Simulation summary

eta-carbide-type Ti4Ni2O by r2SCAN+D4 -> single-crystal elastic constant C33 307 GPa, single-crystal elastic constant C44 103 GPa, single-crystal elastic constant C66 103 GPa
orthorhombic YTiO3 by LAK -> single-crystal elastic constant C33 288 GPa, single-crystal elastic constant C44 69.6 GPa, single-crystal elastic constant C66 94.5 GPa
filled skutterudite LaFe4Sb12 by DFT-PBE -> single-crystal elastic constant C33 190 GPa, single-crystal elastic constant C44 46.5 GPa, single-crystal elastic constant C66 46.5 GPa
rocksalt muriate of potash (Fm-3m) by PBE0 -> single-crystal elastic constant C33 38.9 GPa, single-crystal elastic constant C44 6.8 GPa, single-crystal elastic constant C66 6.8 GPa; vs lab value: C44 6.2 GPa (rock-salt, single crystal, 293 K)
cubic Sc2O3 (Ia-3) by RPBE -> single-crystal elastic constant C33 252 GPa, single-crystal elastic constant C44 79.4 GPa, single-crystal elastic constant C66 79.4 GPa
YCrO4 (I41/amd) by revPBE -> single-crystal elastic constant C33 273 GPa, single-crystal elastic constant C44 43.7 GPa, single-crystal elastic constant C66 16.7 GPa
wulfenite (PbMoO4) (I41/a) by revTPSS -> single-crystal elastic constant C33 92.3 GPa, single-crystal elastic constant C44 25.0 GPa, single-crystal elastic constant C66 38.0 GPa; vs lab value: C33 91.7 GPa (single crystal), C44 26.7 GPa (wulfenite, 298 K), C66 33.7 GPa (wulfenite, 298 K)
wolframite-type magnesium wolframate by r2SCAN0 -> single-crystal elastic constant C33 318 GPa, single-crystal elastic constant C44 82.7 GPa, single-crystal elastic constant C66 47.0 GPa
chalcopyrite zinc tin diphosphide (I-42d) by rev-vdW-DF2 -> single-crystal elastic constant C33 103 GPa, single-crystal elastic constant C44 51.1 GPa, single-crystal elastic constant C66 51.0 GPa
wolframite InTaO4 (P2/c) by r2SCAN+D3 -> single-crystal elastic constant C33 316 GPa, single-crystal elastic constant C44 79.6 GPa, single-crystal elastic constant C66 78.0 GPa
fcc strontium by hybrid DFT (HSE06) -> single-crystal elastic constant C33 14.5 GPa, single-crystal elastic constant C44 6.9 GPa, single-crystal elastic constant C66 6.9 GPa; vs lab value: C44 9.9 GPa (from measured phonon spectra)
chalcopyrite ZnGeP2 (I-42d) by optB88-vdW -> single-crystal elastic constant C33 118 GPa, single-crystal elastic constant C44 62.8 GPa, single-crystal elastic constant C66 61.6 GPa
cubic rhodium triantimonide (Im-3) by SCAN -> single-crystal elastic constant C33 201 GPa, single-crystal elastic constant C44 53.2 GPa, single-crystal elastic constant C66 53.2 GPa
forsterite (dimagnesium silicate) by BLYP -> single-crystal elastic constant C33 294 GPa, single-crystal elastic constant C44 69.9 GPa, single-crystal elastic constant C66 51.6 GPa
huntite-type gadolinium ferroborate by PBE0 -> single-crystal elastic constant C33 217 GPa, single-crystal elastic constant C44 51.3 GPa, single-crystal elastic constant C66 75.7 GPa
orthorhombic rubidium tetrachlorocuprate(II) (Cmce) by BEEF-vdW -> single-crystal elastic constant C33 22.1 GPa, single-crystal elastic constant C44 9.9 GPa, single-crystal elastic constant C66 4.7 GPa
alpha-elemental chromium by rev-vdW-DF2 -> single-crystal elastic constant C33 477 GPa, single-crystal elastic constant C44 98.6 GPa, single-crystal elastic constant C66 98.6 GPa; vs lab value: C44 99 GPa (bcc, 298 K)
rocksalt lithium fluoride by BEEF-vdW -> single-crystal elastic constant C33 102 GPa, single-crystal elastic constant C44 62.8 GPa, single-crystal elastic constant C66 62.8 GPa; vs lab value: C44 63 GPa (rock-salt, single crystal, 293 K)
cubic Bi12GeO20 (I23) by rVV10 -> single-crystal elastic constant C33 120 GPa, single-crystal elastic constant C44 25.7 GPa, single-crystal elastic constant C66 25.7 GPa; vs lab value: C44 24.9 GPa (cubic, single crystal, 298 K)
α-titanium (P63/mmc) by B3LYP -> single-crystal elastic constant C33 208 GPa, single-crystal elastic constant C44 70.0 GPa, single-crystal elastic constant C66 73.6 GPa; vs lab value: C33 180.7 GPa (single crystal), C44 47 GPa (hexagonal, single crystal, 298 K), C66 35.2 GPa (single crystal)
orthorhombic perovskite lanthanum gallium oxide by PBE+D3 -> single-crystal elastic constant C33 295 GPa, single-crystal elastic constant C44 91.8 GPa, single-crystal elastic constant C66 95.9 GPa
cubic Laves phase lanthanum dialuminide by RPBE -> single-crystal elastic constant C33 132 GPa, single-crystal elastic constant C44 40.6 GPa, single-crystal elastic constant C66 40.6 GPa
sphene (calcium titanosilicate) (C2/c) by optB88-vdW -> single-crystal elastic constant C33 243 GPa, single-crystal elastic constant C44 49.9 GPa, single-crystal elastic constant C66 64.0 GPa
diaspore (aluminium oxide hydroxide) (Pnma) by optB86b-vdW -> single-crystal elastic constant C33 263 GPa, single-crystal elastic constant C44 93.4 GPa, single-crystal elastic constant C66 126 GPa
ZnTe (F-43m) by vdW-DF-cx -> single-crystal elastic constant C33 67.8 GPa, single-crystal elastic constant C44 30.9 GPa, single-crystal elastic constant C66 30.9 GPa; vs lab value: C44 31.2 GPa (cubic)
cubic iridium triarsenide (Im-3) by PBE0 -> single-crystal elastic constant C33 300 GPa, single-crystal elastic constant C44 97.7 GPa, single-crystal elastic constant C66 97.7 GPa
hexagonal Ce7Ni3 (P63mc) by PBE+D3 (remark: it relaxed far from the starting structure) -> single-crystal elastic constant C33 92.4 GPa, single-crystal elastic constant C44 17.1 GPa, single-crystal elastic constant C66 15.1 GPa
cubic sodium bromate (P213) by LAK -> single-crystal elastic constant C33 72.8 GPa, single-crystal elastic constant C44 18.1 GPa, single-crystal elastic constant C66 18.1 GPa; vs lab value: C44 15.1 GPa (298 K, ultrasonic pulse superposition)
bixbyite diindium trioxide by r2SCAN+D4 -> single-crystal elastic constant C33 256 GPa, single-crystal elastic constant C44 66.0 GPa, single-crystal elastic constant C66 66.0 GPa
zircon-type lutetium(III) phosphate by DFT (r2SCAN) -> single-crystal elastic constant C33 399 GPa, single-crystal elastic constant C44 85.9 GPa, single-crystal elastic constant C66 22.6 GPa; vs lab value: C33 382 GPa (Brillouin scattering), C44 84.6 GPa (Brillouin scattering), C66 21.7 GPa (Brillouin scattering)
orthorhombic lithium metagermanate (Cmc21) by DFT (r2SCAN) -> single-crystal elastic constant C33 140 GPa, single-crystal elastic constant C44 56.0 GPa, single-crystal elastic constant C66 37.9 GPa
cubic aluminium antimonide (F-43m) by rev-vdW-DF2 -> single-crystal elastic constant C33 77.8 GPa, single-crystal elastic constant C44 37.5 GPa, single-crystal elastic constant C66 37.5 GPa; vs lab value: C44 40.76 GPa